First-principles data

| Compound | Space group | System | measured | Functional | Remark | K<sub>0</sub> [GPa] |
|---|---|---|---|---|---|---|
| LaMnNP | P4/nmm | - | - | DFT-PBEsol | - | 169 |
| NaRuBi<sub>2</sub>O<sub>6</sub> | R3 | - | - | SevenNet-l3i5 (machine-learned potential) | - | 62 |
| Pd<sub>7</sub>Ge | Fm-3m | - | - | PET-OMAD-S (machine-learned potential) | - | 183 |
| AuZn<sub>2</sub>Pd | P4/mmm | - | - | PET-MAD-S 1.6 (machine-learned potential) | doubtful: it relaxed to a cell whose proportions differ from the given one's by over 8% | 122 |
| InSbTe<sub>4</sub> | P-1 | - | - | SevenNet-l3i5 (machine-learned potential) | - | 27 |
| CrFe<sub>5</sub>Al<sub>2</sub> | I4/mmm | - | - | DFT (r2SCAN) | doubtful: it relaxed to a cell whose proportions differ from the given one's by over 8% | 153 |
| CuNi<sub>2</sub>In<sub>2</sub> | P-3m1 | - | - | MACE-MPA-0 (machine-learned potential) | - | 97 |
| cubic potassium tantalate | - | relaxed from P4mm | bulk modulus = 235 GPa (cubic perovskite, adiabatic) | WC | - | 202 |
| CdZn<sub>2</sub>Se<sub>3</sub> | P3m1 | - | - | DFT-PBEsol | - | 59 |
| MgScPt<sub>2</sub>Ga<sub>2</sub> | P-3m1 | - | - | PET-MAD-S 1.6 (machine-learned potential) | - | 112 |
| Mg<sub>3</sub>MnO<sub>4</sub> | Pmmm | - | - | DFT (r2SCAN) | - | 166 |
| Mn<sub>2</sub>FeSi | I4/mmm | - | - | DFT-PBEsol | doubtful | 233 |
| Li2YScS4 | P2/m | - | - | SevenNet-0 (machine-learned potential) | - | 50 |
| CsNaGeF<sub>6</sub> | P312 | - | - | DFT-PBEsol | - | 23 |
| Fr<sub>3</sub>CuAg<sub>2</sub>Bi<sub>2</sub> | P-1 | P-1 atomic arrangement with 33% mixed pairs | - | DFT-PBEsol | - | 17 |
| HfCoAl5 | P4/mmm | - | - | PET-OMat-S (machine-learned potential) | - | 112 |
| Mn<sub>2</sub>PtPdNi<sub>2</sub> | P4/mmm | - | - | PET-OMat-S (machine-learned potential) | - | 168 |
| CoSi | P213 | on the lattice of VSi | unstrained CoSi (P213): bulk modulus = 207 GPa | DFT (r2SCAN) | - | 9 |
| Hf<sub>2</sub>Zr<sub>2</sub>C<sub>3</sub>O | R-3m | 15 GPa | - | hybrid DFT (HSE06) | - | 292 |
| PdAu<sub>2</sub>Zn<sub>2</sub> | R-3m | - | - | PET-OMat-S (machine-learned potential) | - | 123 |
| Ag<sub>7</sub>Cu<sub>3</sub> | C2/m | - | - | DFT-PBEsol | - | 129 |
| Sr<sub>2</sub>MgGa<sub>2</sub>As<sub>4</sub> | C2/m | - | - | MACE-MPA-0 (machine-learned potential) | - | 42 |
| Li<sub>2</sub>BaAsP | I4mm | - | - | PET-MAD-S 1.6 (machine-learned potential) | - | 43 |
| YAu<sub>2</sub>Al<sub>2</sub> | I4/mmm | - | - | PET-MAD-S 1.6 (machine-learned potential) | - | 107 |
| AuScO<sub>2</sub> | R-3m | same cell size and shape as AgScO<sub>2</sub> | - | DFT-PBEsol | - | 149 |
| Pb2Hg2Se3Te | P3m1 | - | - | PET-OMat-S (machine-learned potential) | - | 36 |
| BaAuP | I-4m2 | - | - | hybrid DFT (HSE06) | - | 61 |
| TaW<sub>8</sub> | I4/mmm | - | - | MACE-MPA-0 (machine-learned potential) | - | 360 |
| RbVS2 | R-3m | - | - | DFT-PBEsol | - | 60 |
| RuAl<sub>2</sub> | Fddd | - | - | hybrid DFT (HSE06) | - | 188 |
| Sc<sub>5</sub>HfLi<sub>4</sub> | P4/mmm | - | - | DFT (r2SCAN) | - | 38 |
| MnCr<sub>5</sub> | Cmmm | - | - | SevenNet-l3i5 (machine-learned potential) | - | 220 |